First-principles data

We ran PBEsol on Rb2KAlF6 in P-3m1 and found that its shear modulus (VRH average) is 9.57 GPa, its Young's modulus E in the Hill approximation is 23.34 GPa, its C11 is 26.79 GPa, its C12 is 7.59 GPa and its C13 is 1.44 GPa.
We ran PBEsol on stannite Cu2HgGeS4 in I-42m (+1% biaxial strain in the (110) plane, other dimensions held) (remark: without LO-TO splitting) and found that its highest Γ-point phonon frequency is 356 1/cm.
When Ti3SeO5 in P31m is calculated with GFN1-xTB (tight binding) (remark: doubtful: it relaxed to a cell whose proportions differ from the given one's by over 8%; without LO-TO splitting), the highest Γ-point phonon frequency is 529 1/cm.
When Ti3Ta2NbMn3Ru3 in Cmm2 is calculated with PBEsol, the calculated Eg is 0.00 eV.
We ran rVV10 on Ge2SSeTe2 in P3m1 and found that its mean atomic volume is 25.7 Å³/atom.
We ran HSE06 on In3GaP2As2 in Amm2 and found that its mean atomic volume is 25.7 Å³/atom.
When MoRu2Ni in P-6m2 (at 6 GPa) is calculated with r2SCAN+rVV10, the mean atomic volume is 13.1 Å³/atom.
When Ti4TaCo3 in P4/mmm (+1.6% uniaxial strain along [110]) is calculated with r2SCAN, the lowest optical-branch frequency at the BZ center (negative for an imaginary mode) is 66.43 1/cm.
We ran HSE12s on LaAg2Al3 in P6/mmm (on the lattice of LaPd2Al3) and found that its density of states within about 0.2 eV of the Fermi energy is 0.247 states/eV per atom.
When WNi2 in Cmcm is calculated with HSE06, the calculated Eg is 0.00 eV.
We ran HSE06 on Mg2SrWO6 in C2/m and found that its calculated smallest direct gap is 4.710 eV.
When WTaTe4 in R3m is calculated with TM (remark: doubtful: it includes the strain energy of another functional's geometry), the ΔEf is -0.25 eV atom⁻¹.
When Cs2PdTe2 in Immm is calculated with SG4, the mean atomic volume is 37.2 Å³/atom.
When MgHg3SeTe3 in R3m (+1.6% biaxial strain in the (0001) plane) is calculated with r2SCAN+D3(BJ)-ATM, the E_strain is 3.885 meV/atom and the average in-plane normal stress (+ tensile, − compressive) is 1.161 GPa.
We ran PET-OMAD-S (machine-learned potential) on rock-salt zirconium(IV) carbide in Fm-3m (-3% biaxial strain in the (110) plane) and found that its lowest optical-branch frequency at the BZ center (negative for an imaginary mode) is 414.3 1/cm.
When NiIr3Co4 in C222 is calculated with LDA (remark: doubtful: it includes the strain energy of another functional's geometry), the IrCo–NiCo mixing energy (I41/amd endmembers as reference) is 34.26 meV/atom.
We ran HSE06 on In2AlGaS6 in P1 (remark: doubtful: it includes the strain energy of another functional's geometry) and found that its ΔEf is -0.80 eV atom⁻¹.
When Mg2SeTe in I-42d (-2.4% biaxial strain in the (001) plane) is calculated with r2SCAN, the lattice parameter a is 6.061 angstrom, the lattice parameter c is 12.75 angstrom, the D_calc is 3.618 g/cm³, the nearest-neighbor distance averaged over all atoms is 2.627 angstrom, the min. Se–1NN distance is 2.579 angstrom and the longest Se bond length in the first coordination shell is 2.579 angstrom.
We ran BLYP on chalcopyrite zinc tin nitride (-0.5% biaxial strain in the (001) plane) and found that its calculated smallest direct gap is 0.224 eV.
When montroydite (HgO) in Pnma (+2% biaxial strain in the (001) plane, other dimensions held) is calculated with HISS, the calculated Eg is 3.24 eV. In experiments on unstrained HgO (Pnma), the band gap is 1.9 eV (powder).
When Sr3Mg2Cu2As4 in P-3m1 is calculated with vdW-DF3-opt1, the ΔEf is -0.92 eV atom⁻¹.
We ran HSE12s on Ga3AlAsSb3 in P3m1 (-3% uniaxial strain along [11-20]) and found that its E_strain is 7.807 meV/atom and its uniaxial stress σ (positive in tension) is -3.100 GPa.
When BaSr in P6_3/mmc is calculated with WC (remark: doubtful), the average Fermi velocity is 2.307 10⁵ m/s.
When CdHfN2 in I41/amd (on the lattice of MgHfN2) is calculated with PBEsol, the calculated smallest direct gap is 1.934 eV.
When Sc6CoNi3Zn2 in I4mm (+1.6% biaxial strain in the (001) plane) is calculated with MACE-MPA-0 (machine-learned potential), the E_strain is 4.146 meV/atom and the average in-plane normal stress (+ tensile, − compressive) is 2.459 GPa.
When Sr4Po3S in Pm-3m is calculated with r2SCAN, the D_calc is 5.603 g/cm³, the nearest-neighbor distance averaged over all atoms is 3.344 angstrom, the lattice parameter a is 6.688 angstrom, the mean interatomic distance between polonium and its 6 nearest neighbouring atoms is 3.344 angstrom and the mean interatomic distance between sulfur and its 6 nearest neighbouring atoms is 3.344 angstrom.
When TaWRu3Co3 in P4mm is calculated with LDA, the mean atomic volume is 12.5 Å³/atom.
We ran PBEsol on W5Cu in P4/mmm and found that its ΔEf is 0.20 eV atom⁻¹.
We ran BEEF-vdW on Sc3LiIn3Si2 in P-62m and found that its mean atomic volume is 19.6 Å³/atom.
When ReVS3Se in P3m1 is calculated with PBEsol+SOC, the density of states within about 0.2 eV of the Fermi energy is 0.849 states/eV per atom.
When LaGaSe2 in Pmn2_1 is calculated with HSE06, the mean atomic volume is 24.9 Å³/atom.
When SrAu2AlSn in Imm2 is calculated with HSE06 (remark: without LO-TO splitting), the highest Γ-point phonon frequency is 321 1/cm.